Computed values

formula; space group; system; functional; remark; result; expt.
LiAu2As2; I4/mmm; on the lattice of LiAu2P2; r²SCAN; -; density of states within about 0.2 eV of the Fermi level 0.199 states/eV per atom; -
LaRhSi3; I4mm, no. 107; -; GGA-PBEsol; -; "density of states within about 0.2 eV of the Fermi level 0.353 states/eV per atom; Drude plasma energy (mean over directions) 4.113 eV; Drude plasma energy (in the basal plane) 4.285 eV; Drude plasma energy (along c) 3.746 eV; resistivity times mean free path, ρλ (mean over directions) 17.06 10⁻¹⁶ Ω m²; resistivity times mean free path, ρλ (in the basal plane) 15.95 10⁻¹⁶ Ω m²"; -
GaGeSbSe4; I-4m2, no. 119; at 3 GPa; LDA; -; density of states within about 0.2 eV of the Fermi level 0.299 states/eV per atom; -
CoNiO4; -; sheet, -2% uniaxial strain along a shortest lattice vector; WC; -; "density of states within about 0.2 eV of the Fermi level 0.453 states/eV per atom; spin polarisation near the Fermi level -94.23 %; largest spin moment on one atom 0.752 μB; energy relative to the unstrained cell 3.802 meV/atom; uniaxial stress, positive in tension -2.708 N/m"; -
Ca2TiNbO6; P4/mmm, no. 123; on the lattice of Sr2TiNbO6; SCAN; -; density of states within about 0.2 eV of the Fermi level 0.203 states/eV per atom; -
Zr2CN; P4/mmm, no. 123; +2.4% biaxial strain in the (001) plane; GGA-PBEsol; -; "density of states within about 0.2 eV of the Fermi level 0.263 states/eV per atom; mean Fermi velocity 7.758 10⁵ m/s"; -
Hf4NbN5; R-3m, no. 166; -; GGA-PBE; -; density of states within about 0.2 eV of the Fermi level 0.322 states/eV per atom; -
Fe5Ni3Pt2; R-3m; -; r²SCAN; -; "density of states within about 0.2 eV of the Fermi level 1.060 states/eV per atom; spin polarisation near the Fermi level -70.27 %; largest spin moment on one atom 3.207 μB"; -
RuVO4; Cmmm, no. 65; +3% biaxial strain in the (001) plane; vdW-DF-cx; -; density of states within about 0.2 eV of the Fermi level 0.517 states/eV per atom; -
γ′-Ni3Al; Pm-3m, no. 221; +2.4% uniaxial strain along [001]; GGA-PBEsol; -; "density of states within about 0.2 eV of the Fermi level 0.924 states/eV per atom; mean Fermi velocity 2.353 10⁵ m/s; spin polarisation near the Fermi level -37.90 %; largest spin moment on one atom 0.232 μB; energy relative to the unstrained cell 2.753 meV/atom; uniaxial stress, positive in tension 3.462 GPa"; unstrained Ni3Al (cubic Cu3Au type (L1_2), Pm-3m): ordered moment = 0.075 μB (for Ni, magnetisation)
NbMoN2; P63/mmc; on the lattice of WMoN2; rSCAN; -; density of states within about 0.2 eV of the Fermi level 0.290 states/eV per atom; -
ZrVN2; P-3m1, no. 164; -3% biaxial strain in the (0001) plane; LDA; -; "density of states within about 0.2 eV of the Fermi level 0.604 states/eV per atom; mean Fermi velocity 3.581 10⁵ m/s"; -
SnReS4; P2/m, no. 10; -; r2SCAN+rVV10; -; density of states within about 0.2 eV of the Fermi level 0.596 states/eV per atom; -
Zr5C3Si2; R-3m, no. 166; at 12 GPa; GGA-PBE; doubtful: the average over energy may be far from the value at the Fermi level itself, and can even change the other way; density of states within about 0.2 eV of the Fermi level 0.277 states/eV per atom; -
delta-TaN; -; -; SCAN; doubtful; density of states within about 0.2 eV of the Fermi level 0.355 states/eV per atom; -
AlPt3; Pm-3m, no. 221; on the lattice of FePt3; optB88-vdW; -; "density of states within about 0.2 eV of the Fermi level 0.716 states/eV per atom; mean Fermi velocity 3.898 10⁵ m/s"; -